- CuO3Ta in C2/m, #12: HSE06 hybrid DFT calculated minimum direct band gap 3.05 eV, calculated energy gap including spin-orbit interaction 2.95 eV, ρ 6.87 g/cm^3, signed distance to the hull of all other phases (positive above) 8 meV per atom; vs experiment: CuO3Ta (R-3c): band gap 2.23 eV (powder, diffuse reflectance)
- IInPb2Te2 in Cmcm, #63: r2SCAN meta-GGA net spin moment 0.0 Bohr magnetons per atom
- Al3Nb2Sb9Ti13 in P63/mcm, #193: r2SCAN meta-GGA B0 126 GPa
- litharge (OPb), (001)-oriented surface: r²SCAN+rVV10 IP 4.4 eV
- OsRuSi2 in P21, #4: r2SCAN meta-GGA calculated minimum direct band gap 0.44 eV
- CrO(PO4) in P4/n: harmonic phonons (r²SCAN+rVV10, with PBEsol+U's Born charges) lowest optical phonon frequency ω_opt(Γ) in r2SCAN (< 0 if imaginary) 152 cm-1, highest zone-centre mode frequency from r²SCAN, neglecting LO–TO splitting 1142 cm-1, lowest wavenumber of the cell-doubling phonons calculated with r2SCAN (negative if imaginary) 84 cm-1, max. imag. phonon freq. (r2SCAN, listed as negative, 0 if none) 0 cm-1, highest phonon frequency calculated with r2SCAN 1204 cm-1, phonon DOS centroid (r2SCAN) 515 cm-1
- AcAlCoLaO6 in P42/mmc, #131, (114)-oriented surface, no spin: r2SCAN meta-GGA surface energy per unit area 2.1 J/m²
- N2TaZn in R3m, #160: r2SCAN meta-GGA ρ 10.17 g/cm^3, atomization energy per atom 5.42 eV/atom, total DOS at the Fermi energy 0.391 per eV per atom
- BaFe2N4Sr2 in Pnnm, #58: r2SCAN meta-GGA net spin moment 0.0 Bohr magnetons per atom
- ErO3Pr in Pnma, #62, H_i defect: the study of a defect (r²SCAN, against HSE06's band edges) defect formation enthalpy at mid-gap EF under the growth conditions most favourable to the defect 1.27 eV
- Sc3Ti5N8 in R-3m: r2SCAN meta-GGA E_form -2.0 eV/atom
- KMoSe32Sn30 in P1, #1: r²SCAN+rVV10 E_form -0.5 eV/atom
- F3Tl in Pnma, #62: r²SCAN+rVV10 net spin moment 0.0 Bohr magnetons per atom
- BCo in Pnma, #62, (210)-oriented surface, slab: large: r2SCAN meta-GGA E_ads of H2O (r2SCAN) -0.59 eV, E_ads of NH3 (r2SCAN) -1.13 eV, H2O adsorption energy minus NH3 adsorption energy with the r2SCAN meta-GGA functional 0.55 eV
- CdMgP2Sr in Cm, #8: DFT (PBEsol) net spin moment 0.0 Bohr magnetons per atom
- Nb6PdAu in Pm-3, (321) surface: r2SCAN meta-GGA surface energy per unit area 2.4 J/m²
- O26Sr27Te in Fm-3m, #225: r2SCAN meta-GGA E_form -2.9 eV/atom
- Au4CuHg3Pt4 in P3m1, #156: r2SCAN meta-GGA E_form 0.1 eV/atom
- Ca3Li4N6Si2 in C2/m, #12: r2SCAN meta-GGA E_form -1.2 eV/atom
- Bi4O12SrZn in P21/m, #11: r²SCAN+rVV10 G 34 GPa, Young's modulus E 90 GPa
- Ba2GePd in P21/m, #11: DFT (PBEsol) G 10 GPa, Young's modulus E 27 GPa
- DyRuSi2 in P21/m, neutral Dy vacancy, Dy-rich: r2SCAN meta-GGA energy of formation 4.2 eV
- Pd13Te3 in Fd-3m, #227, (110)-oriented surface: r2SCAN meta-GGA (remark: on the Pd4Te side of (110), next to Pd) ΔE‡_diss from CH4(g) (r²SCAN) 0.59 eV, CH4 dissociation barrier relative to the adsorbed molecule at the r2SCAN level 0.79 eV, ETS for CH4 dissociation in r2SCAN 0.59 eV, final-state energy for CH4 dissociation onto adjacent sites (r2SCAN) 0.09 eV
- GeSi2C3 in Cmc21, interstitial H: the study of a defect in HSE06 (with r²SCAN+rVV10's lattice and size correction) donor ionisation energy EC − ED calculated with HSE06 1.52 eV, EA − E_VBM of the defect (HSE06) 1.72 eV, HSE06 energy separation between the deepest defect level and the nearest band edge 1.52 eV, HSE06 formation energy of H_i⁺ at the VBM (H2 gas reference) 1.47 eV